C3H6N8O (P21/c): theory against experiment

Volume
- calculated, r²SCAN+rVV10: 9.19 Å³/atom
- calculated, PET-OMat-S+D3(BJ) (machine-learned potential): 9.753 Å³/atom
- calculated, r²SCAN+D3(BJ): 9.339 Å³/atom
- calculated, rVV10: 9.499 Å³/atom
- measured: 9.62 Å³/atom (116 K, diffraction)